formula & symmetry & system & functional & remark & result & experiment \\
\hline
8H-ZnS & P6$_3$mc & - & Stillinger-Weber (force field) & - & volume 19.7 Å³/atom & volume = 19.71 Å³/atom (8-layer polytype, diffraction) \\
SrCaAsI & Pmm2 & - & PBE0 & - & calculated band gap 2.04 eV & - \\
In$_3$GaN$_4$ & P3m1 & +3.6% biaxial strain parallel to (10$\bar{1}$0) & DFT (PBEsol) & - & volume 15.1 Å³/atom & - \\
NbWS3Te & P3m1 & +1.6% biaxial strain in the (0001) plane & DFT (LDA) & - & density of states within about 0.2 eV of the Fermi level 0.473 states/eV per atom & - \\
CoNiGeSi & P2$_1$ & -3% biaxial strain parallel to (010) & DFT (PBEsol) & - & lattice constant a 4.377 Å; lattice constant b 4.699 Å; lattice constant c 4.388 Å; density 8.034 g/cm³; mean distance to the nearest neighbour 2.313 Å; shortest distance from Si to its first shell of neighbours 2.292 Å & - \\
ZrTi$_3$O$_8$ & P$\bar{4}$m2 & -2.4% biaxial strain parallel to (110) & GFN1-xTB (tight binding) & - & energy relative to the unstrained cell 7.634 meV/atom; mean in-plane stress, positive in tension -4.759 GPa & - \\
Sr$_3$ZrHf$_2$O$_9$ & P4/mmm & -2.25% biaxial (110) strain at constant perpendicular cell length & MACE-MPA-0 (machine-learned potential) & - & energy relative to the unstrained cell 18.43 meV/atom; mean in-plane stress, positive in tension -9.603 GPa & - \\
Ge$_5$SnN$_8$ & Pm & - & DFT (PBEsol) & - & calculated smallest direct gap 1.283 eV & - \\
Ga$_4$P$_2$AsSb & Pmm2 & - & SevenNet-l3i5 (machine-learned potential) & - & volume 23.5 Å³/atom & - \\
CsPbI3 & Pm-3m & - & MACE-MPA-0 (machine-learned potential) & - & volume 52.7 Å³/atom & CsPbI3 (Pnma): volume = 47.46 Å³/atom (295 K, diffraction) \\
rock-salt CsCl & Fm$\bar{3}$m & at p = 6 GPa & DFT (PBEsol) & - & volume 32.9 Å³/atom & CsCl (Fm-3m) at ambient pressure: volume = 43.24 Å³/atom (diffraction) \\
La4Ti3O12 & R-3 & - & DFT (PBEsol) & doubtful: it includes the strain energy of another functional's geometry & formation energy -3.44 eV/atom & - \\
CdSeMoO6 & - & sheet, +1.5% biaxial strain in its plane & WC & - & electron affinity 5.46 eV & - \\
Cs$_2$FeF$_4$ & I4/mmm & - & DFT (r2SCAN) & - & net magnetic moment 0.00 μB/atom & - \\
Si$_4$GeSn$_3$ & P2 & - & PET-OMat-S (machine-learned potential) & - & elastic Debye temperature 315.7 K & - \\
SnGe2Si3N8 & C2 & -2.4% biaxial strain in the (001) plane & PBE+D3(BJ) & - & calculated band gap 2.36 eV & - \\
Al$_5$Sb$_4$Bi & R3m & - & PBE0 & - & calculated band gap 1.94 eV & - \\
SiGe & Cm & [010]–[001] shear strain: +1.5% & optB88-vdW & - & hole mass (harmonic mean over directions) 0.135 m_e & - \\
TiRu$_3$Al$_6$ & Amm2 & at p = 10 GPa & DFT (r2SCAN) & - & density of states within about 0.2 eV of the Fermi level 0.327 states/eV per atom & - \\
δ-Pd$_2$Al$_3$ & - & +3% biaxial strain parallel to (11$\bar{2}$0) & WC & - & density of states within about 0.2 eV of the Fermi level 0.242 states/eV per atom & - \\
Ba$_2$ZrTiO$_6$ & P4mm & initial symmetry P4mm & DFT (PBEsol) & without LO-TO splitting & highest zone-center phonon frequency 747 cm-1 & - \\
Hf$_3$ZrV$_2$ & Fd$\bar{3}$m & - & DFT (PBE) & - & formation energy 0.12 eV/atom & - \\
MnCoSb4 & P2/m & +2% uniaxial strain along [100], other dimensions held & DFT (PBEsol) & - & net magnetic moment 0.32 μB/atom & - \\
AlGa$_3$As$_4$ & Cc & - & PET-OMAD-S (machine-learned potential) & - & volume 22.8 Å³/atom & - \\
PtCu$_3$Al$_8$ & C222 & +0.75% biaxial strain parallel to (001) & DFT (PBEsol) & - & density of states within about 0.4 eV of the Fermi level 0.383 states/eV per atom; energy relative to the unstrained cell 0.963 meV/atom; mean in-plane stress, positive in tension 1.283 GPa & - \\
BaCaZr2O6 & Imm2 & on the lattice of BaCaTi2O6 & DFT (PBEsol) & doubtful & hole mass (harmonic mean over directions) 1.091 m_e & - \\
PbBr$_2$ & - & 2D sheet, in-plane strain: +4.8%, biaxial & BLYP & - & electron affinity 4.16 eV & - \\
cubic SrCl$_2$ & - & - & DFT (PBEsol) & - & volume 27.6 Å³/atom & volume = 28.23 Å³/atom (diffraction) \\
PbZn3Se2Te2 & Cm & - & DFT (PBEsol) & - & shortest distance from Se to its first shell of neighbours 2.432 Å; longest distance from Se to its first shell of neighbours 2.465 Å & - \\
Pb$_2$SSe & - & 2D sheet & DFT (PBEsol) & doubtful & mean electron effective mass 0.13 m_e & - \\
LaSb3O9 & C2221 & - & DFT (PBEsol) & - & calculated smallest direct gap 1.627 eV & - \\
GeSiC$_2$ & R3m & - & DFT (r2SCAN) & without LO-TO splitting & highest zone-center phonon frequency 902 cm-1 & - \\